According to HSE06@PBE, tin on the gallium site in a sheet of GaTeCl (substitution level 1/12) has a calculated widest gap near the Fermi level of 1.258 eV, a calculated gap between filled and empty levels of 0.800 eV, a net spin moment of the cell of 0.999 μB and a largest spin moment on one atom of 0.138 μB.
At the PBE level, magnesium on the scandium site in thortveitite (Sc₂Si₂O₇) (16.7% Mg doping) shows a calculated widest gap near the Fermi level of 4.448 eV and a calculated gap between filled and empty levels of 0.053 eV.
According to PBE0, a neutral nitrogen monovacancy (3-fold site) in NaSi₂N₃ [No. 8] (36-atom simulation cell) (remark: doubtful) has a calculated widest gap near the Fermi level of 2.337 eV.
According to PW91, a neutral germanium monovacancy in Ag₂GeS₃ [No. 8] (36-atom simulation cell) has a calculated widest gap near the Fermi level of 0.427 eV and a calculated gap between filled and empty levels of 0.000 eV. Measurements on Ag2GeS3 (Cmc21) find an optical gap of 2.04 eV (extrapolated as for an indirect gap, at an unstated temperature, by diffuse reflectance, on a polycrystalline sample).
According to HSE06, cadmium on the scandium site in ScAl₃O₆ [No. 146] (substitution level 1/4) has a calculated widest gap near the Fermi level of 6.147 eV, a calculated gap between filled and empty levels of 0.000 eV, a net spin moment of the cell of 1 μB and a largest spin moment on one atom of 0.138 μB.
At the PBE level, ordered Ge₁.₅Si₁.₅N₄ [No. 5] shows a calculated widest gap near the Fermi level of 3.236 eV and a calculated gap between filled and empty levels of 3.236 eV.
At the LAK level, Cu substituting for Mg in perovskite KMgF3 [Pm-3m] (12.5% Cu) shows a calculated widest gap near the Fermi level of 4.812 eV and a calculated gap between filled and empty levels of 0.000 eV.
According to HSE06@PBE, a neutral Al-on-Ga antisite (6-fold site) in GaAlO3 [P1] (30-atom cell) has a calculated widest gap near the Fermi level of 5.138 eV and a calculated gap between filled and empty levels of 5.138 eV. Experiment gives GaAlO3 (alloy, R-3c) a band gap of 6.45 eV (film, XPS energy-loss onset).
According to PBE, a neutral nitrogen monovacancy in a sheet of AlN (32-atom simulation cell) (remark: doubtful) has a calculated widest gap near the Fermi level of 2.797 eV.
According to HSE06@PBE, a neutral magnesium antisite on the zinc site in ordered Mg₀.₅Zn₀.₅O [No. 156] (36-atom simulation cell) has a calculated widest gap near the Fermi level of 3.639 eV and a calculated gap between filled and empty levels of 3.639 eV. Experimentally, Mg0.5Zn0.5O (alloy, P63mc) has a band gap of 4.5 eV (film).
According to B3LYP, In₅GaP₄As₂ [No. 1] has a calculated widest gap near the Fermi level of 1.461 eV and a calculated gap between filled and empty levels of 1.461 eV.
According to mBJ, 1T-HfSe₂ [No. 164] has a calculated widest gap near the Fermi level of 0.908 eV and a calculated gap between filled and empty levels of 0.908 eV. Experiment gives it a band gap of 1.1 eV.
At the PBEsol level, a neutral antimony monovacancy (site 2 of 2) in CdSb₂TiS₆ [No. 146] (30-atom simulation cell) shows a calculated widest gap near the Fermi level of 0.624 eV and a calculated gap between filled and empty levels of 0.000 eV.
At the HSE06@PBE level, gallium on the silicon site (site 1 of 4) in SiO₂ [No. 1] (substitution level 1/8) shows a calculated widest gap near the Fermi level of 6.238 eV, a calculated gap between filled and empty levels of 0.558 eV, a net spin moment of the cell of 1 μB and a largest spin moment on one atom of 0.155 μB. Measurements on undoped SiO2 (quartz, P3121) find a band gap of 9.0 eV (approximate).
According to PBE+D3, Sb2Se3 [Pnma] (remark: doubtful) has a calculated widest gap near the Fermi level of 0.873 eV and a calculated gap between filled and empty levels of 0.873 eV. In experiments on Sb2Se3 (Pnma), the band gap is 1.18 eV (298 K).
According to HSE06@PBE, NaLiTa2O4 [P-3m1] (under -0.8% of biaxial strain in the (0001) plane) has a calculated widest gap near the Fermi level of 2.465 eV and a calculated gap between filled and empty levels of 2.465 eV.
At the HSE06 level, AlNbO₄ [No. 60] shows a calculated widest gap near the Fermi level of 4.162 eV and a calculated gap between filled and empty levels of 4.162 eV.
At the optB86b-vdW level, LiC [Immm] shows a calculated widest gap near the Fermi level of 3.308 eV and a calculated gap between filled and empty levels of 3.308 eV.
At the HSE06@PBE level, GeSiN₂O [No. 8] shows a calculated widest gap near the Fermi level of 5.146 eV and a calculated gap between filled and empty levels of 5.146 eV.
At the LDA level, chlorine on the oxygen site in tetragonal scheelite BiVO₄ (3.12% Cl doping) shows a calculated widest gap near the Fermi level of 1.686 eV and a calculated gap between filled and empty levels of 0.268 eV.
At the HSE06 level, ScInGa₂O₆ [No. 146] shows a calculated widest gap near the Fermi level of 4.160 eV and a calculated gap between filled and empty levels of 4.160 eV.
At the r²SCAN+rVV10 level, a neutral copper monovacancy in ordered CuGa₀.₅Al₀.₅O₂ [No. 12] (32-atom supercell at +2.4% (10-10) epitaxial strain) shows a calculated widest gap near the Fermi level of 1.492 eV and a calculated gap between filled and empty levels of 0.000 eV. Experimentally, undoped CuGa0.5Al0.5O2 (alloy, R-3m) has a band gap of 2.84 eV (optical absorption).
According to PBE0, P substituting for O in rutile TiO2 [P42/mnm] (1 in 16) has a calculated widest gap near the Fermi level of 2.557 eV, a calculated gap between filled and empty levels of 2.557 eV and a largest spin moment on one atom of 0.377 μB. As measured, undoped TiO2 (rutile, P42/mnm) has a band gap of 3.05 eV.
According to mBJ, Pb substituting for In (site 2 of 3) in Sc2In3AlN6 [Pm] (1 in 6) has a calculated widest gap near the Fermi level of 0.929 eV and a calculated gap between filled and empty levels of 0.000 eV.